First-principles data

Compound  Space group  System  Functional  Remark  Result  lab value
FePt2  I41/amd  NSP calculation  GGA-PBEsol  -  near-Fermi-level density of states (DOS, window half-width ≈ 0.4 eV) 1.860 states/eV per atom; E − E_FM (reference started ferromagnetic) 708.5 meV per Fe atom  -
BaIrPtSi2  I-4m2  constrained to the BaPtIrGe2 lattice  HSE  -  theoretical band-gap energy 0.0 eV  -
Ba2NaP2Rb  P-4m2  -  GGA-PBEsol  doubtful  ε(0) 13  -
As2FeRhSr  F222  F222 ordered phase  r2SCAN-L  -  theoretical band-gap energy 0.0 eV  -
RuV4W  P4/mmm  -  MACE-MPA-0 (machine-learned potential)  -  lowest q = 0 optical phonon frequency ν_opt (minus sign if imaginary) 95.09 1/cm  -
BaCuO6Te  P-31c  -  MS-PBEl  doubtful: it includes the strain energy of another functional's geometry  total energy with respect to the P312-ordered phase -0.595 meV per atom  -
CuLi2S4Sb  Pc  biaxial ε_∥ = +1%, (001) plane  PBEsol+D3(BJ)  -  theoretical band-gap energy 0.9 eV  -
Pb3Te5Zn2  R-3m  -  LDA  -  theoretical band-gap energy 0.0 eV  -
SiTiV  P4/nmm  -  MACE-MPA-0 (machine-learned potential)  doubtful: the cell is unstable against strain in DFT  elastic stiffness coefficient c44 96.23 GPa; Poisson's ratio (Hill) 0.330  -
AsCu2F8Sr  P-1  -  r²SCAN  -  net spin moment 0.1 Bohr magnetons per atom  -
Co8Cu4HfNb3  Pm-3m  -  GGA-PBEsol  -  crystallographic density D_x 10.12 g/cc; mean NN distance 2.488 Å; a-axis lattice constant 5.789 Å; average distance from the Cu site to its 8 nearest neighbors 2.507 Å  -
CuPo  F-43m  -  HSE  -  average volume per atom 28 Å^3/atom  -
GeO4Ti  I-4m2  -  r²SCAN  -  compression modulus 204 GPa  -
Cr3Nb5  P4/mmm  -  PET-OMat-S (machine-learned potential)  -  compression modulus 190 GPa  -
MgZnHg2Te4  I-42m  +3% biaxial strain in the (001) plane, other dimensions held  TPSSh  -  theoretical band-gap energy 0.9 eV  -
S2SeSn5Te2  C2/m  -  r²SCAN  -  average volume per atom 28 Å^3/atom  -
A15 AuV3  -  -  HSE12  -  near-Fermi-level density of states (DOS, window half-width ≈ 0.2 eV) 0.387 states/eV per atom  -
C4H10F4GeS2  P21/c  under an applied pressure of 3 GPa  HISS  -  electron band mass 1.84 m_0  -
BiCaSSe  R3m  -  WC  -  near-Fermi-level density of states (DOS, window half-width ≈ 0.2 eV) 0.577 states/eV per atom; average Fermi velocity 4.154 10⁵ m/s  -
MgO4Zn3  Pm  uniaxial strain ε = +1.5% along [001]  GGA-PBEsol  doubtful  relative permittivity ε_r (electronic contribution, averaged over directions) 4.420; directionally averaged long-wavelength refractive index 2.103  -
NiAs-type NbS  -  uniaxial strain ε = +1.5% along [1-100]  r²SCAN  -  near-Fermi-level density of states (DOS, window half-width ≈ 0.2 eV) 0.652 states/eV per atom; average Fermi velocity 5.380 10⁵ m/s; E_strain 1.814 meV per atom; σ_uniaxial (tensile > 0) 2.559 GPa  -
AlGa4NP4  P1  biaxial ε_∥ = -0.8%, (001) plane  HSE  -  theoretical band-gap energy 2.3 eV  -
Co13Ti3  P-6m2  -  GGA-PBEsol  -  near-Fermi-level density of states (DOS, window half-width ≈ 0.4 eV) 1.147 states/eV per atom; near-E_F spin polarization -38.70 %; maximum spin magnetic moment on a single atom 1.574 μB  -
AgInTe2  Pca21  -  GGA-PBEsol  -  average volume per atom 33 Å^3/atom  AgInTe2 (I-42d): volume = 33.02 Å³/atom (diffraction)